Computed values

* monoclinic Mo4NbTa2W2 [C2/m]: DFT-r2SCAN lattice constant a 13.66 Å, lattice constant b 3.196 Å, lattice constant c 7.145 Å, density 13.54 g/cm³, mean distance to the nearest neighbour 2.734 Å, β of the conventional cell 108.5 °
* tetradymite-type Bi2SeTe2: HSE06+D3 lattice constant a 4.290 Å, lattice constant c 30.66 Å, density 7.668 g/cm³, mean distance to the nearest neighbour 3.040 Å, shortest distance from Se to its first shell of neighbours 3.088 Å, longest distance from Se to its first shell of neighbours 3.088 Å [lab value: a = 4.298 Å (tetradymite type), density = 8.08 g/cm³ (kawazulite, calculated from X-ray cell)]
* rhombohedral O12PbSnSr8 [R-3]: DFT-r2SCAN lattice constant a 9.982 Å, lattice constant c 12.12 Å, density 5.806 g/cm³, mean distance to the nearest neighbour 2.291 Å, shortest distance from Sr to its first shell of neighbours 2.486 Å, longest distance from Sr to its first shell of neighbours 2.924 Å
* hexagonal Ge3Pt7Si [P-6m2]: DFT-r2SCAN lattice constant a 4.021 Å, lattice constant c 12.65 Å, density 15.11 g/cm³, mean distance to the nearest neighbour 2.531 Å
* orthorhombic Mg3MoN3 [Cmcm]: DFT-r2SCAN lattice constant a 8.396 Å, lattice constant b 8.685 Å, lattice constant c 4.415 Å, density 4.351 g/cm³, mean distance to the nearest neighbour 2.025 Å, shortest distance from Mg to its first shell of neighbours 2.118 Å
* rhombohedral Al4Rh2Ru [R3m], +2% isotropic strain within the (0001) plane: DFT-r2SCAN lattice constant a 2.873 Å, lattice constant c 43.62 Å, density 6.627 g/cm³, mean distance to the nearest neighbour 2.547 Å, shortest distance from Al to its first shell of neighbours 2.539 Å, longest distance from Al to its first shell of neighbours 2.875 Å
* monoclinic Ba2LaO6Ta [C2/m], +1% uniaxial strain parallel to [100]: DFT-r2SCAN lattice constant a 10.64 Å, lattice constant b 6.084 Å, lattice constant c 6.180 Å, density 7.054 g/cm³, mean distance to the nearest neighbour 2.181 Å, shortest distance from La to its first shell of neighbours 2.381 Å
* Pb4Fe3O8Cl [P4/mmm]: DFT-r2SCAN lattice constant a 3.917 Å, lattice constant c 15.47 Å, density 8.113 g/cm³, mean distance to the nearest neighbour 2.182 Å, shortest distance from Pb to its first shell of neighbours 2.408 Å, longest distance from Pb to its first shell of neighbours 2.784 Å [lab value: a = 3.905, c = 15.252 Å (10 K, neutron powder diffraction), density = 7.7 g/cm³ (hematophanite)]